Calculated properties

InGeCrF6 (P3) (+0.75% uniaxial strain along [11-20]) was studied in rVV10, where its unit-cell edge length a equals 5.699 Å, its mass density equals 3.984 g/cm3, its average nearest-neighbor distance equals 2.011 Å and its mean transverse normal strain equals -0.366 %. Within r2SCAN, SrAg2Al3 (P6/mmm, #191) is found to have a unit-cell edge length a of 5.616 Å, a c-axis length of 4.433 Å, a mass density of 5.269 g/cm3, an average nearest-neighbor distance of 2.829 Å and a mean bond length at the Ag site for 6-fold coordination of 2.746 Å. Within r2SCAN+D3(BJ), TeSe2 (C2, #5) (at 4 GPa) (remark: doubtful: two programs disagree under rev-vdW-DF2) is found to have a unit-cell edge length a of 7.011 Å, a shortest Te–neighbor distance in the first coordination shell of 2.639 Å and a first-shell Te bond distance (max.) of 2.639 Å. Within r2SCAN, TaCo2B4 (Immm, #71) is found to have a unit-cell edge length a of 3.027 Å, a unit cell dimension b of 3.119 Å, a c-axis length of 12.37 Å, a mass density of 9.722 g/cm3 and an average nearest-neighbor distance of 1.929 Å. Within r2SCAN, TiMo2TaSi4 (Pmm2, #25) (-1.5% uniaxial strain along [010]) is found to have a unit-cell edge length a of 3.138 Å, a unit cell dimension b of 7.846 Å, a c-axis length of 4.808 Å, a mass density of 7.479 g/cm3, an average nearest-neighbor distance of 2.579 Å and a shortest Si–neighbor distance in the first coordination shell of 2.554 Å. As measured, NbIr3 (L12, Pm-3m) has a density of 18.8 g/cm³. Within r2SCAN, NbIr3 (R-3m, #166) is found to have a unit-cell edge length a of 5.522 Å, a c-axis length of 6.761 Å, a mass density of 18.68 g/cm3, an average nearest-neighbor distance of 2.760 Å and a mean bond length at the Nb site for 12-fold coordination of 2.761 Å. Within r2SCAN, CaScLi2Ga2 (P-3m1, #164) (+1.5% biaxial strain in the (0001) plane) is found to have a unit-cell edge length a of 4.599 Å, a c-axis length of 6.944 Å, a mass density of 3.111 g/cm3, an average nearest-neighbor distance of 2.824 Å, a shortest Li–neighbor distance in the first coordination shell of 2.658 Å and a first-shell Li bond distance (max.) of 3.342 Å. Hg2STe (P-4m2, #115) was studied in r2SCAN, where its unit-cell edge length a equals 4.433 Å, its c-axis length equals 6.224 Å, its mass density equals 7.613 g/cm3, its average nearest-neighbor distance equals 2.663 Å, its shortest Hg–neighbor distance in the first coordination shell equals 2.614 Å and its first-shell Hg bond distance (max.) equals 2.810 Å. Within HSE06, CaSiN2 (I-42d, #122) is found to have a unit-cell edge length a of 5.219 Å, a c-axis length of 7.034 Å, a mass density of 3.334 g/cm3 and an average nearest-neighbor distance of 1.918 Å. In experiments on AgPb2Br5 (C2/c), a = 16.697, b = 7.053, c = 7.982 Å (crystal structure determination, on the paper's own axes). AgPb2Br5 (C2/c) (at 2 GPa) was studied in r2SCAN, where its unit-cell edge length a equals 16.44 Å, its unit cell dimension b equals 6.935 Å, its c-axis length equals 7.953 Å, its mass density equals 6.793 g/cm3, its average nearest-neighbor distance equals 2.875 Å and its shortest Pb–neighbor distance in the first coordination shell equals 2.953 Å. In6BiPt3 (Cm, #8) was studied in r2SCAN (remark: doubtful: the cells may differ in a second way, such as a distortion that only some of them made, so their differences needn't come from the stated change), where its unit-cell edge length a equals 13.47 Å, its unit cell dimension b equals 4.623 Å, its c-axis length equals 8.049 Å and its interaxial angle β in the conventional cell equals 105.6 degrees. Within r2SCAN, InAl3BAs5 (R3m, #160) is found to have a unit-cell edge length a of 3.960 Å, a c-axis length of 49.01 Å, a mass density of 4.349 g/cm3 and an average nearest-neighbor distance of 2.368 Å. Pt5Se6Te4 (P3m1, #156) was studied in r2SCAN+D3(BJ), where its unit-cell edge length a equals 3.876 Å, its c-axis length equals 25.43 Å, its mass density equals 9.836 g/cm3, its average nearest-neighbor distance equals 2.586 Å, its shortest Pt–neighbor distance in the first coordination shell equals 2.552 Å and its first-shell Pt bond distance (max.) equals 2.643 Å. Within r2SCAN+rVV10, ZrNbSe4 (P2/m, #10) is found to have a unit-cell edge length a of 6.204 Å, a unit cell dimension b of 3.622 Å, a c-axis length of 6.307 Å, a mass density of 5.858 g/cm3, an average nearest-neighbor distance of 2.626 Å and a mean bond length at the Nb site for 6-fold coordination of 2.619 Å. Experimentally, Ga2O3 (R-3c) has a = 4.982, c = 13.439 Å (corundum) and a density of 6.44 g/cm³ (alpha). Within r2SCAN, corundum-type Ga2O3 is found to have a unit-cell edge length a of 4.998 Å, a c-axis length of 13.47 Å, a mass density of 6.407 g/cm3, an average nearest-neighbor distance of 1.932 Å, a shortest Ga–neighbor distance in the first coordination shell of 1.932 Å and a first-shell Ga bond distance (max.) of 2.075 Å. Within r2SCAN, La2CoRh2Ni (C2/m, #12) (+0.8% uniaxial strain along [010]) is found to have a unit-cell edge length a of 8.872 Å, a unit cell dimension b of 5.546 Å, a c-axis length of 5.137 Å, a mass density of 9.601 g/cm3, an average nearest-neighbor distance of 2.713 Å and a shortest Co–neighbor distance in the first coordination shell of 2.569 Å. When unstrained YNbO4 (fergusonite, tetragonal, I41/a) is measured, the density is 5.7 g/cm³ (natural mineral). When unstrained YNbO4 (fergusonite-(Y), scheelite type, I41/a) is measured, a = 5.16, c = 10.89 Å. Within r2SCAN, scheelite YNbO4 (+2.4% biaxial strain in the (001) plane) is found to have a unit-cell edge length a of 5.323 Å, a c-axis length of 10.82 Å, a mass density of 5.324 g/cm3, an average nearest-neighbor distance of 1.962 Å, a shortest Y–neighbor distance in the first coordination shell of 2.368 Å and a first-shell Y bond distance (max.) of 2.407 Å. Within HSE06, CsMgAgS2 (Cmme, #67) (+3% biaxial strain in the (010) plane) is found to have a unit-cell edge length a of 6.477 Å, a unit cell dimension b of 14.13 Å, a c-axis length of 6.450 Å, a mass density of 3.704 g/cm3, an average nearest-neighbor distance of 2.652 Å and a shortest S–neighbor distance in the first coordination shell of 2.384 Å. Within r2SCAN, MnAu5 (P-62m, #189) is found to have a unit-cell edge length a of 5.000 Å, a c-axis length of 4.779 Å, a mass density of 16.69 g/cm3, an average nearest-neighbor distance of 2.857 Å, a shortest Mn–neighbor distance in the first coordination shell of 2.887 Å and a first-shell Mn bond distance (max.) of 2.894 Å. Y2SiMoO8 (I-4, #82) was studied in r2SCAN, where its unit-cell edge length a equals 5.032 Å, its c-axis length equals 11.00 Å, its mass density equals 5.125 g/cm3, its average nearest-neighbor distance equals 1.818 Å, its shortest Mo–neighbor distance in the first coordination shell equals 1.777 Å and its first-shell Mo bond distance (max.) equals 1.777 Å. Within r2SCAN, BaIn2TeSe3 (C2, #5) (-3% biaxial strain in the (100) plane) is found to have a unit-cell edge length a of 6.916 Å, a unit cell dimension b of 11.38 Å, a c-axis length of 6.443 Å, a mass density of 5.380 g/cm3, an average nearest-neighbor distance of 2.740 Å and a shortest Ba–neighbor distance in the first coordination shell of 3.324 Å. Ru5Ge (P2/m, #10) (+1% uniaxial strain along [010]) was studied in r2SCAN, where its unit-cell edge length a equals 3.761 Å, its unit cell dimension b equals 3.822 Å, its c-axis length equals 6.063 Å, its mass density equals 11.58 g/cm3, its average nearest-neighbor distance equals 2.608 Å and its shortest Ge–neighbor distance in the first coordination shell equals 2.681 Å. Experimentally, Ti2AlN (hexagonal H phase, P63/mmc) has a density of 4.31 g/cm³ (298 K, calculated from lattice parameters). Within PBEsol, Ti2AlN (R-3m, #166) is found to have a unit-cell edge length a of 2.960 Å, a c-axis length of 20.52 Å, a mass density of 4.373 g/cm3 and an average nearest-neighbor distance of 2.256 Å. Within r2SCAN, VIrSb (F-43m) (at 2.5 GPa) is found to have a unit-cell edge length a of 6.047 Å, a mass density of 10.96 g/cm3, an average nearest-neighbor distance of 2.619 Å and a mean bond length between the Ir site and its 8 nearest neighbours of 2.619 Å. Within r2SCAN, Be2SnSiP4 (I-4) (+2% biaxial strain in the (001) plane) is found to have a unit-cell edge length a of 5.367 Å, a c-axis length of 10.38 Å, a mass density of 3.207 g/cm3, an average nearest-neighbor distance of 2.248 Å, a shortest P–neighbor distance in the first coordination shell of 2.191 Å and a first-shell P bond distance (max.) of 2.504 Å. Ta2PtPd (Cmmm) (+0.5% biaxial strain in the (001) plane) was studied in r2SCAN, where its unit-cell edge length a equals 5.642 Å, its unit cell dimension b equals 8.236 Å, its c-axis length equals 2.789 Å, its mass density equals 17.00 g/cm3, its average nearest-neighbor distance equals 2.789 Å and its shortest Pt–neighbor distance in the first coordination shell equals 2.789 Å. HfTiS4 (C2/c, #15) was studied in r2SCAN+rVV10, where its unit-cell edge length a equals 11.62 Å, its unit cell dimension b equals 7.056 Å, its c-axis length equals 6.103 Å, its mass density equals 4.707 g/cm3, its average nearest-neighbor distance equals 2.454 Å and its interaxial angle β in the conventional cell equals 90.01 degrees. Experimentally, BiNbO4 (phase not stated) has a density of 7.297 g/cm³ (from XRD lattice parameters). BiNbO4 (I41/a, #88) was studied in r2SCAN, where its unit-cell edge length a equals 5.322 Å, its c-axis length equals 11.34 Å, its mass density equals 7.564 g/cm3, its average nearest-neighbor distance equals 1.966 Å and its mean bond length at the Bi site for 8-fold coordination equals 2.448 Å. Within r2SCAN, HgZnSSe (P3m1, #156) (+3% biaxial strain in the (0001) plane) is found to have a unit-cell edge length a of 4.164 Å, a c-axis length of 6.694 Å, a mass density of 6.227 g/cm3, an average nearest-neighbor distance of 2.480 Å, a shortest Hg–neighbor distance in the first coordination shell of 2.541 Å and a first-shell Hg bond distance (max.) of 2.642 Å. HfCuSn (P4/nmm, #129) was studied in r2SCAN, where its unit-cell edge length a equals 3.989 Å, its c-axis length equals 7.013 Å, its mass density equals 10.74 g/cm3 and its average nearest-neighbor distance equals 2.700 Å. Within r2SCAN+D3(BJ), C2Cl4S2 (P21/c, #14) (at 1.5 GPa) is found to have a unit-cell edge length a of 6.230 Å, a unit cell dimension b of 5.737 Å, a c-axis length of 8.945 Å, a mass density of 2.415 g/cm3, an average nearest-neighbor distance of 1.786 Å and a shortest S–neighbor distance in the first coordination shell of 1.817 Å. Within r2SCAN, TiNbRu3Al (Amm2, #38) is found to have a unit-cell edge length a of 3.097 Å, a unit cell dimension b of 4.328 Å, a c-axis length of 13.00 Å, a mass density of 8.975 g/cm3 and an average nearest-neighbor distance of 2.631 Å.